Calculations on substitutional Ga on the Co site in CoMn3V2Si2 (R3m, rhombohedral) (1 in 4) with optB88-vdW yield a density of states within about 0.4 eV of the Fermi level of 0.534 states/eV per atom.
With DFT (PBEsol), we obtain for substitutional Pt on the Ir site (site 1 of 2) in Al2NiIr2MnTi2 (P-4m2, tetragonal) (1 in 8) a substitution energy of 0.0 eV.
With DFT (PBEsol), we obtain for Li2AlPt3Pd6 (C2/m) an energy of formation of -0.4 eV per atom.
With MS0, we obtain for a neutral C interstitial in CoPtNi3Al3 (Pm) (24-atom cell, from the pure elements) (remark: doubtful: it includes the strain energy of another functional's geometry) a defect formation energy of 2.0 eV.
With PET-OMat-S (machine-learned potential), we obtain for CuNiCoTi (P4mm, tetragonal) a bulk modulus of 167 GPa.
Calculations on Li2CdGeO4 (Pmn21) with r2SCAN meta-GGA yield a median energy of the optical transitions of 9.985 eV.
Calculations on Co12WTa2 (I4/m, tetragonal) with DFT (PBEsol) yield an energy of formation of -0.1 eV per atom.
With DFT (PBEsol), we obtain for substitutional Al on the Ga site (7-fold site) in Ga2Ba4O (P2_1/m, monoclinic) (1 in 8) a density of states within about 0.4 eV of the Fermi level of 0.779 states/eV per atom.
Calculations on substitutional Ti on the In site in a sheet of InSbSe3 (1 in 4) with r2SCAN meta-GGA (remark: doubtful) yield a work function of 5.1 eV.
Calculations on InHg2SrSb (C2/m, monoclinic) with rMGGAC yield a density of states within about 0.4 eV of the Fermi level of 0.240 states/eV per atom.
Calculations on the (001) cotunnite-type MnF2 surface (Pnma, orthorhombic) (3.4 Å film) with r2SCAN meta-GGA (remark: not the ground state) yield a computed band gap of 3.0 eV. As measured, bulk MnF2 (phase not stated) has a band gap of 9.9 eV (polymorph uncertain).
With sX-LDA, we obtain for Ta substituting for Al in ScAlO3 perovskite (Pnma) (12.5% Ta) a computed widest gap near the Fermi level of 4.124 eV, a computed gap between filled and empty levels of 1.513 eV, a net spin moment of the cell of 2 μB and a largest spin moment on one atom of 1.210 μB.
Calculations on Sr2Mn4Si3Ge (Amm2) with r2SCAN meta-GGA yield a volume of 20 Å³ per atom.
Calculations on a neutral Cd vacancy (site 5 of 6) in Cd8S7Se (Pmm2) (32-atom cell, from the pure elements) with DFT (PBEsol) yield a defect formation energy of 3.6 eV.
With PBEsol+DMFT, we obtain for NbS3-I a largest lasting moment of a d shell in the paramagnet of 0.070 μB and a largest instantaneous moment of a d shell of 1.626 μB.
With r2SCAN meta-GGA, we obtain for a neutral Mg monovacancy in MgCa4 (Cc, monoclinic) (30-atom cell) a mean outward shift of the defect site's first shell of neighbours of -0.085 Å and a largest shift of a host atom of 0.332 Å.
With PET-OMat-S (machine-learned potential), we obtain for TaScMg (Fmm2, orthorhombic) a volume of 21 Å³ per atom.
With AM05, we obtain for the (010) Na3Sr2CaSb2Bi surface (Amm2, orthorhombic) (20.9 Å film) an ionization potential of 1.9 eV.
With MACE-MPA-0 (machine-learned potential), we obtain for a neutral Ga monovacancy (next to 4 P) in ordered In0.5Ga0.5P0.75As0.25 (Amm2, orthorhombic) (32-atom cell, from the pure elements) a defect formation energy of 2.8 eV.
With SevenNet-0 (machine-learned potential), we obtain for Cu2Pt3Ni3Fe4 (I4/mmm, tetragonal) (remark: doubtful: it relaxed to a cell whose proportions differ from the given one's by over 8%) a transverse speed of sound in a polycrystal of 1.700 km/s and an elastic Debye temperature of 244.6 K.
Calculations on a (11-20) film of BaAlSnH (about 11 Å thick (on the ordered crystal's own axes)) with mTASK yield an ionization potential of 3.6 eV.
Calculations on a neutral Ga interstitial in Ga2Cu3Sc (P6_3/mmc, hexagonal) (36-atom cell, from the pure elements) with r²SCAN+SOC (remark: doubtful: it includes the strain energy of another functional's geometry) yield a defect formation energy of 1.1 eV.
With PET-OMat-S (machine-learned potential), we obtain for the (001) Pd8Pt2Rh surface (C2/m, monoclinic) (11.8 Å film) a surface energy of 1.8 J/m².
With DFT (PBEsol), we obtain for substitutional Cd on the Pd site in NiPdSr2As4 (Pm, monoclinic) (1 in 4) (remark: doubtful: the average over energy may be far from the value at the Fermi level itself, and can even change the other way) a density of states within about 0.4 eV of the Fermi level of 0.411 states/eV per atom.
Calculations on GeSbSe (C2/m, monoclinic) with HSE06+D3 yield a computed smallest direct gap of 1.228 eV.
Calculations on the (001) layered perovskite NiK2F4 surface (13.0 Å film) with PBEsol+DMFT (remark: not the ground state) yield a largest lasting moment of a d shell in the paramagnet of 1.930 μB and a largest instantaneous moment of a d shell of 1.948 μB.
With MACE-MPA-0 (machine-learned potential), we obtain for AgPd8Fe2 (C2/m, monoclinic) a shear modulus (Hill average) of 51.87 GPa, a Young's modulus (Hill average) of 139.2 GPa, a Poisson's ratio (Hill average) of 0.342, a longitudinal speed of sound in a polycrystal of 4.504 km/s, a transverse speed of sound in a polycrystal of 2.208 km/s and an elastic Debye temperature of 298.1 K.
With HSE06+D3, we obtain for orthorhombic Sb2Se3 a volume of 28 Å³ per atom. Experimentally, Sb2Se3 (Pnma) has a volume of 27.09 Å³/atom (diffraction).
With DFT (PBEsol), we obtain for Ti substituting for Sn in Pd6SnTe2 (Cm) (1 in 4) a density of states within about 0.4 eV of the Fermi level of 0.453 states/eV per atom.
With HSE06 hybrid DFT, we obtain for the (110) GaCu2Y2 surface (Cmmm, orthorhombic) (3.9 Å film) a work function of 3.0 eV.
Calculations on the (001) surface of VO (P4/nmm) (13.4 Å film) with DFT (PBEsol) yield a surface energy of 0.5 J/m².
With LAK, we obtain for the (110) MoSi2-type Al2Os surface (8.9 Å film) a work function of 4.5 eV.